Computed values

| compound | symmetry | case | measured | method | result |
|---|---|---|---|---|---|
| ordered Zn$_{1.5}$Cd$_{1.5}$Sb$_2$ | P$\bar{4}$2m, No. 111 | under 6 GPa pressure | - | GGA-PBEsol | a 6.416 angstrom; unit-cell parameter c 5.966 angstrom; mass density 6.900 g cm⁻³; average distance from each atom to its closest neighbor 2.679 angstrom; mean distance between the zinc site and the 4 closest atoms 2.624 angstrom |
| AuBiSe$_2$ | P3m1, No. 156 | - | - | PBE+D3(BJ) | a 4.333 angstrom; unit-cell parameter c 7.077 angstrom; mass density 8.138 g cm⁻³; average distance from each atom to its closest neighbor 2.714 angstrom |
| B2 RuAl | Pm-3m | - | a = 2.992 Å (quoted from Fleischer et al.), density = 7.95 g/cm³ (B2) | DFT-LDA | a 2.958 angstrom; mass density 8.216 g cm⁻³; average distance from each atom to its closest neighbor 2.562 angstrom |
| silicon(IV) oxide | Cmce, No. 64 | - | SiO2 (amorphous, fused quartz fiber): density = 2.2 g/cm³ | GGA-PBEsol | a 9.102 angstrom; unit-cell edge length b 10.22 angstrom; unit-cell parameter c 9.006 angstrom; mass density 1.905 g cm⁻³; average distance from each atom to its closest neighbor 1.612 angstrom; minimum distance from Si to any other atom 1.609 angstrom |
| Sc4AlInN6 | Pm | - | - | GGA-PBEsol | a 5.417 angstrom; unit-cell edge length b 3.150 angstrom; unit-cell parameter c 7.699 angstrom; mass density 5.127 g cm⁻³; average distance from each atom to its closest neighbor 2.185 angstrom; interaxial angle β in the conventional cell 90.53 ° |
| N$_7$Sc$_5$Y$_2$ | R$\bar{3}$m, No. 166 | under biaxial strain of -1.5% in the (0001) plane | - | r²SCAN | a 3.221 angstrom; unit-cell parameter c 56.43 angstrom; mass density 4.918 g cm⁻³; average distance from each atom to its closest neighbor 2.281 angstrom; distance from nitrogen to the closest atom in its first coordination shell 2.266 angstrom; longest N bond length in the first coordination shell 2.365 angstrom |
| molybdomenite (lead(II) selenite) | - | under biaxial strain of -0.8% in the (001) plane | PbSeO3 (P21/m): a = 4.544, b = 5.514, c = 6.634 Å (single crystal, single-crystal X-ray diffraction, on the paper's own axes); unstrained PbSeO3 (monoclinic, P21/m): density = 7 g/cm³ (298 K) | rVV10 | a 4.497 angstrom; unit-cell edge length b 5.566 angstrom; unit-cell parameter c 6.728 angstrom; mass density 6.871 g cm⁻³; average distance from each atom to its closest neighbor 1.903 angstrom; distance from selenium to the closest atom in its first coordination shell 1.728 angstrom |
| GaN$_3$ScY | P3m1, No. 156 | - | - | GGA-PBE | a 3.268 angstrom; unit-cell parameter c 7.778 angstrom; mass density 5.670 g cm⁻³; average distance from each atom to its closest neighbor 2.265 angstrom; distance from scandium to the closest atom in its first coordination shell 2.248 angstrom; longest Sc bond length in the first coordination shell 2.305 angstrom |
| LaO$_2$Rb | R$\bar{3}$m, No. 166 | under 10 GPa pressure | LaO2Rb (R-3m) at ambient pressure: a = 3.739, c = 19.64 Å (diffraction) | GGA-PBEsol | a 3.592 angstrom; unit-cell parameter c 21.51 angstrom; mass density 5.312 g cm⁻³; average distance from each atom to its closest neighbor 2.387 angstrom; mean distance between the rubidium site and the 2 closest atoms 2.441 angstrom |
| NbMo2ReS8 | P-6m2 | - | - | PBE+D3(BJ) | a 3.203 angstrom; unit-cell parameter c 23.73 angstrom; mass density 5.732 g cm⁻³; average distance from each atom to its closest neighbor 2.413 angstrom; distance from sulfur to the closest atom in its first coordination shell 2.386 angstrom; longest S bond length in the first coordination shell 2.444 angstrom |
| Ag$_2$InSn | P4/mmm, No. 123 | - | - | GGA-PBEsol | a 4.383 angstrom; unit-cell parameter c 4.239 angstrom; mass density 9.162 g cm⁻³; average distance from each atom to its closest neighbor 3.049 angstrom; distance from silver to the closest atom in its first coordination shell 3.049 angstrom; longest Ag bond length in the first coordination shell 3.099 angstrom |
| MnN$_2$O$_6$ | Pa$\bar{3}$, No. 205 | uniaxial [111] strain of +2% | unstrained MnN2O6 (orthorhombic): density = 2.2 g/cm³ (298 K); unstrained MnN2O6 (Pa-3): a = 7.527 Å (diffraction) | GGA-PBEsol | a 7.665 angstrom; mass density 2.640 g cm⁻³; average distance from each atom to its closest neighbor 1.361 angstrom; distance from nitrogen to the closest atom in its first coordination shell 1.259 angstrom; longest N bond length in the first coordination shell 1.260 angstrom; mean lateral strain ε$_{lat}$ -0.591 % |